DFT results

## Cs2CdSnBr5Cl (Amm2), at 6 GPa
GGA-PBEsol results
largest Cl–ligand distance in the first coordination shell: 2.592 Å
(V − V_0)/V_0: -14.62 %

## Pd2GeAl (C222), on the lattice of Pd2GeSi
GGA-PBEsol results
calculated band gap: 0.00 eV

## Ga3PAsSb (Cm)
GGA-PBEsol results
enthalpy of formation: -0.25 eV atom⁻¹

## TaWC2 (Pmm2)
GGA-PBEsol results
density of states within about 0.2 eV of the Fermi energy: 0.617 states/eV per atom
mean Fermi velocity ⟨v_F⟩: 3.669 10⁵ m/s

## SnWS3Se (P3m1)
GGA-PBEsol results
density of states within about 0.2 eV of the Fermi energy: 0.213 states/eV per atom

## HfWVC3 (P-3m1), at 15 GPa
optB88-vdW results
density of states within about 0.4 eV of the Fermi energy: 0.410 states/eV per atom

## monoclinic CoSb2 (P21/c), +1% uniaxial strain along [100]
GGA-PBE results
V/N: 20.5 Å³ per atom

## Ge2BiSb3S8 (R3m)
rev-vdW-DF2 results
calculated band gap: 0.21 eV

## YInN2 (R-3m)
LAK results
conduction-band effective mass: 0.20 m0

## TiVSi4 (Amm2), -2.4% biaxial strain in the (010) plane
GGA-PBEsol results
largest Si–ligand distance in the first coordination shell: 3.004 Å
strain component in the direction normal to (010): 2.047 %

## Zr4Fe6AlSb (P-3m1), spins ferromagnetic
GGA-PBEsol results
total magnetic moment per atom: 0.66 Bohr magnetons per atom

## inverse Heusler Mn2CoGe (F-43m), -0.5% uniaxial strain along [001]
LDA results
total magnetic moment per atom: 0.75 Bohr magnetons per atom
expt.: unstrained Mn2CoGe (F-43m): saturation moment per atom = 0.7475 μB (polycrystal, 5 K, SQUID)

## ordered Sr0.5Ca0.5TiO3 (P4/mmm)
PBEsol+U results
remark: doubtful
orientationally averaged effective hole mass (harmonic average): 1.121 m0

## Li3NbS4 (P-43m)
GGA-PBE results
Poisson's ratio ν_H in the Hill approximation: 0.258
aggregate compressional wave velocity V_P: 3.509 km/s
polycrystalline transverse sound velocity: 2.003 km/s
Θ_D (elastic): 218.8 K

## Mg2CdZnTe4 (P3m1), P3m1 order with 10% unlike pairs
GGA-PBE results
remark: doubtful: it includes the strain energy of another functional's geometry
total energy minus that of the P3m1 configuration in which 20% of pairs are unlike: -0.797 meV atom⁻¹

## ordered Sn0.25Si0.25Ge0.5 (Pm), +1.5% shear strain between [001] and [010]
SevenNet-l3i5 (machine-learned potential) results
strain energy: 0.430 meV atom⁻¹
τ_shear: 0.362 GPa